Crystal; Symmetry; Theory; Volume [Å³/atom]; observed
HfZrSi2O8; I-4m2, No. 119; PBE; 11.1; -
NaHgH3; Pm-3m, No. 221; PET-MAD-S 1.6 (machine-learned potential); 12.4; -
zinc-blende HgSe; F-43m, No. 216; PBE; 30.8; volume 28.15 Å³/atom (diffraction)
HfTiO4; I4_1/a, No. 88; PBE; 10.8; -
LaAg; Pm-3m, No. 221; PET-OMAD-S (machine-learned potential); 26.7; volume 26.58 Å³/atom (diffraction)
KF; Fm-3m; PBEsol; 18.5; volume 19.11 Å³/atom (diffraction)
TiTaSi4; Amm2, No. 38; PET-MAD-S 1.6 (machine-learned potential); 14.3; -
MgIn2S4; Fd-3m; PBE; 23.0; volume 21.80 Å³/atom (diffraction)
zinc-blende CdO; -; PBEsol; 16.3; CdO (Fm-3m): volume 12.95 Å³/atom (diffraction)
MgO; -; PET-MAD-S 1.6 (machine-learned potential); 9.3; volume 9.31 Å³/atom (296 K, diffraction)
InGaPAs; P3m1; PET-OMAD-S+D3(BJ) (machine-learned potential); 23.3; -
SnPb2Si3Ge6; Cm, No. 8; PBEsol; 25.5; -
Pb2SnSeTe2; Cm, No. 8; r2SCAN; 32.6; -
NiCu2Al; F-43m, No. 216; SevenNet-0 (machine-learned potential); 12.0; -
α-SnO; -; LDA; 16.7; volume 17.48 Å³/atom (diffraction)
KHgAs; P6_3/mmc, No. 194; PET-MAD-S 1.6 (machine-learned potential); 29.7; volume 29.24 Å³/atom (diffraction)
rock-salt ZnO; Fm-3m; PBEsol; 9.7; ZnO (P63mc): volume 11.80 Å³/atom (diffraction)
ZrTiSi2; Pmn2_1, No. 31; PBE; 16.4; -
LiCuO2; C2/m, No. 12; SevenNet-0 (machine-learned potential); 9.8; -
SrLa; P-6m2, No. 187; PET-MAD-S 1.6 (machine-learned potential); 42.6; -
YSc2In2N5; Imm2, No. 44; PBE; 12.8; -
LiCuIn4; I422; MACE-MPA-0 (machine-learned potential); 21.1; -
In3GaTe2Se2; C2; MACE-MPA-0 (machine-learned potential); 31.9; -
demicheleite-(I) (BiSI); Pnma; MACE-MPA-0+D3(BJ) (machine-learned potential); 30.4; volume 29.62 Å³/atom (diffraction)